Benchmark for spinel CoRh2O4

Néel temperature. Calculations give 20 K with r2SCAN+U fit to orders, Monte Carlo and 20 K with r2SCAN+U. Measurements give 25.7 K (for Co, of the Co moments, by heat capacity, on a polycrystal).

Lattice constant a. Calculations give 8.596 Å with PBE+U, 8.505 Å with r2SCAN meta-GGA, 8.438 Å with DFT (PBEsol) and 8.556 Å with DFT (PBE). Experiment gives 8.495 Å (powder, diffraction).

Magnon bandwidth. Calculations give 5 meV with r2SCAN+U fit to orders and 5.1 meV with r2SCAN+U. Measurements give 3.8 meV (highest magnon energy, roughly, at 4 K, by inelastic neutron scattering, on a powder).